At the DFT-r2SCAN level, AlCa7Mo8O32 (space group P1, No. 1) shows a magnetic moment per atom of 0.00 μ_B/atom.

According to DFT-r2SCAN, the (130) surface of B33 TiNi (space group Cmcm) (no spin) has a work function of 3.92 eV.

At the DFT-r2SCAN level, the N2Ti3 (01-12) surface (space group R-3c, No. 167) (remark: on (01−12), O next to Ti, H to N and Ti) shows a r2SCAN activation energy for dissociation of adsorbed H2O of 0.30 eV and an energy of the H2O dissociation transition state with the r2SCAN functional of -0.685 eV.

According to DFT-r2SCAN, BY (space group R-3m, No. 166) has a ρ_calc of 4.80 g/cm^3, a decomposition energy ΔEd (compound minus competing phases) of 56 meV per atom, an atomization energy per atom of 5.57 eV/atom and a total DOS at the Fermi energy of 0.83 per eV per atom.

At the DFT-r2SCAN level, the Co3SiTa2 (0001) surface (space group P6_3/mmc, No. 194) shows an E_surf of 2.74 J m⁻².

According to r²SCAN+rVV10, ordered Mg0.5Cd0.5Se (space group P-4m2, No. 115) has a ρ_calc of 4.51 g/cm^3, a decomposition energy ΔEd (compound minus competing phases) of 12 meV per atom and an atomization energy per atom of 3.22 eV/atom.

According to a learned potential (on structures that it relaxed and DFT didn't), BaO3Zn2 (space group Immm, No. 71) (ion: O, by: vacancy, directions: 3) has an O vacancy migration barrier for 3D diffusion (machine-learning potential) of 1.55 eV.

At the r²SCAN+rVV10 level, HfTi5N4 (space group C2/m) shows a ΔEf of -1.66 eV/atom.

At the DFT-r2SCAN level, CaSc4Rh5 (space group P4/mmm) shows an atomic volume of 17.1 A^3/atom.

According to DFT-r2SCAN, CoIn12O28V3 (space group Imm2, No. 44) has a calculated E_gap of 0.15 eV.

According to DFT-r2SCAN, Ag2GeHgS4 (space group I-42m, No. 121) has an atomic volume of 23.1 A^3/atom.

According to DFT-r2SCAN, the AsHLaNi (1 0 1) surface (space group P4/nmm, No. 129) (spin-paired calculation) has an E_surf of 0.99 J m⁻².

According to r²SCAN+rVV10, the As4Be2SiSn (1 1 2) surface (space group I-4, No. 82) (remark: may be polar) has an E_surf of 1.16 J m⁻².

At the DFT-r2SCAN level, Na2UO4 (sodium monouranate) (space group Pbam, No. 55) shows an atomic volume of 13.8 A^3/atom. Experiment gives Na2UO4 (Pccn) a volume of 14.49 Å³/atom (diffraction).

According to DFT-r2SCAN, the B2 iron rhodium (1 1 0) surface (space group Pm-3m, No. 221) (remark: on (110), C next to Fe, H to Fe and Rh) has a r2SCAN dissociative adsorption energy of CH4 (adjacent fragments) of 0.33 eV.

At the DFT-r2SCAN level, the O5PaSb (1 3 -2) surface (space group C2/c, No. 15) shows an E_surf of 1.11 J m⁻².